DFT results

WSnTe4, two-dimensional crystal; MACE-MPA-0 (machine-learned potential); formation energy per atom 0.0 eV atom⁻¹
WMo (Cmmm); PET-OMat-S (machine-learned potential); formation energy per atom 0.0 eV atom⁻¹
Sn4Ge7Si (P3m1); r²SCAN+rVV10 (remark: doubtful: it includes the strain energy of another functional's geometry); formation energy per atom 0.1 eV atom⁻¹
Hf3SiO8 (Immm); RPBE (remark: doubtful: it includes the strain energy of another functional's geometry); formation energy per atom -3.0 eV atom⁻¹
CdSbScS4 (I-4); GGA-PBE (remark: doubtful: it includes the strain energy of another functional's geometry); formation energy per atom -0.8 eV atom⁻¹
K3Mo2O7Cl (P6_3/mmc); TPSS (remark: doubtful: it includes the strain energy of another functional's geometry); formation energy per atom -2.0 eV atom⁻¹
Ag2Pd7Sn3 (P3m1); GGA-PBEsol; formation energy per atom -0.4 eV atom⁻¹
GeSn3S3Se5 (P3m1); LDA (remark: doubtful: it includes the strain energy of another functional's geometry); formation energy per atom -0.3 eV atom⁻¹
Cs3LaBr6 (Fm-3m); GGA-PBEsol; formation energy per atom -2.0 eV atom⁻¹
Mg2PbSe2S (Cmc21); GGA-PBEsol; formation energy per atom -0.9 eV atom⁻¹
Al2TeSe (P3m1); r²SCAN+D3(BJ); formation energy per atom -0.6 eV atom⁻¹
Ir2NbVO8 (Pmmm); GGA-PBEsol; formation energy per atom -1.7 eV atom⁻¹
GaAlSb2 (Cm); revPBE+D3 (remark: doubtful: it includes the strain energy of another functional's geometry); formation energy per atom -0.2 eV atom⁻¹
Au5CuSn6 (P-3m1); vdW-DF; formation energy per atom 0.0 eV atom⁻¹
SnTiS2Se2 (P3m1); PBE+D3(BJ); formation energy per atom -0.6 eV atom⁻¹
Nb5Si3 (I4/mcm); r²SCAN+rVV10 (remark: doubtful: it includes the strain energy of another functional's geometry); formation energy per atom -0.7 eV atom⁻¹ [expt.: formation enthalpy = -516 kJ/mol (give or take 0.025, at 298 K)]